Calculations on Cd2AgSn (space group F-43m) with PET-OMAD-S (machine-learned potential) yield a ΔH<sub>f</sub> of 0.08 eV per atom.
Calculations on Au<sub>2</sub>Cs<sub>2</sub>Se<sub>5</sub>Te (space group C2) with GGA-PBEsol yield a ΔH<sub>f</sub> of -0.46 eV per atom.
Experimentally, Na2S5 (Pnma) has a formation enthalpy of -410 kJ/mol (powder, 298.15 K, experimental value quoted from the National Bureau of Standards tables). Calculations on Na<sub>2</sub>S<sub>5</sub> (space group C2/m) with LDA (remark: doubtful: it includes the strain energy of another functional's geometry) yield a ΔH<sub>f</sub> of -0.57 eV per atom.
With LDA, we obtain for Al<sub>2</sub>BiNaO<sub>6</sub> (space group R3) a ΔH<sub>f</sub> of -2.22 eV per atom.
Calculations on AlFe<sub>4</sub>Ga<sub>3</sub>Ge<sub>4</sub> (space group I4mm) with SCAN (remark: doubtful: it includes the strain energy of another functional's geometry) yield a ΔH<sub>f</sub> of -0.10 eV per atom.
Calculations on Cu<sub>2</sub>HgS<sub>4</sub>Si (space group I-42m) with r²SCAN+SOC (remark: doubtful: it includes the strain energy of another functional's geometry) yield a ΔH<sub>f</sub> of -0.52 eV per atom.
With r²SCAN+rVV10, we obtain for AsGa<sub>2</sub>In<sub>4</sub>P<sub>5</sub> (space group P3m1) (remark: doubtful: it includes the strain energy of another functional's geometry) a ΔH<sub>f</sub> of -0.35 eV per atom.
With r²SCAN, we obtain for Mg3ZnO4 (space group Imm2) a ΔH<sub>f</sub> of -2.63 eV per atom.
Calculations on RhSn<sub>2</sub> (space group Fm-3m) with GGA-PBEsol yield a ΔH<sub>f</sub> of -0.45 eV per atom.
With r²SCAN, we obtain for BTiW (space group Cmcm) a ΔH<sub>f</sub> of -0.61 eV per atom.
With HSE06, we obtain for Hf<sub>2</sub>NNbTi (space group P4/mmm) a ΔH<sub>f</sub> of -0.76 eV per atom.
With r²SCAN+SOC, we obtain for Ga<sub>4</sub>Ir<sub>2</sub>Sc (space group R-3m) a ΔH<sub>f</sub> of -0.68 eV per atom.
Calculations on LaLuCN2O2 (space group P3m1) with GGA-PBEsol yield a ΔH<sub>f</sub> of -2.17 eV per atom.
With PET-OMAD-S (machine-learned potential), we obtain for Ga<sub>4</sub>Ti<sub>2</sub>Y (space group I4/mmm) a ΔH<sub>f</sub> of -0.60 eV per atom.
Calculations on GaHf<sub>4</sub>In (space group C2/m) with r²SCAN yield a ΔH<sub>f</sub> of -0.28 eV per atom.
With HSE06, we obtain for AlGaO<sub>6</sub>Y<sub>2</sub> (space group P2<sub>1</sub>/c) a ΔH<sub>f</sub> of -3.16 eV per atom.
With HSE06, we obtain for Ag<sub>2</sub>GeSTe<sub>2</sub> (space group P3m1) a ΔH<sub>f</sub> of 0.00 eV per atom.
As measured, B2Ta (P6/mmm) has a formation enthalpy of -209.3 kJ/mol, or -0.7231 eV/atom (298 K). With PET-OMat-S (machine-learned potential), we obtain for B<sub>2</sub>Ta (space group P6<sub>3</sub>/mmc) a ΔH<sub>f</sub> of -0.60 eV per atom.
With r²SCAN+D3(BJ), we obtain for AsCdHgI<sub>3</sub>Zn (space group Pm) (remark: doubtful: it includes the strain energy of another functional's geometry) a ΔH<sub>f</sub> of -0.58 eV per atom.
Calculations on CaO<sub>4</sub>VZn (space group Imma) with r²SCAN yield a ΔH<sub>f</sub> of -2.45 eV per atom.
Calculations on IrMgMnZr (space group F-43m) with r²SCAN yield a ΔH<sub>f</sub> of -0.49 eV per atom.
Calculations on TiZn<sub>2</sub> (space group P-3m1) with r²SCAN yield a ΔH<sub>f</sub> of -0.16 eV per atom.
With vdW-DF3-opt2, we obtain for BaSr3Mg4 (space group Im-3m) a ΔH<sub>f</sub> of -0.08 eV per atom.
With SCAN+rVV10, we obtain for GaGeTi<sub>4</sub> (space group P4/mmm) (remark: doubtful: it includes the strain energy of another functional's geometry) a ΔH<sub>f</sub> of -0.50 eV per atom.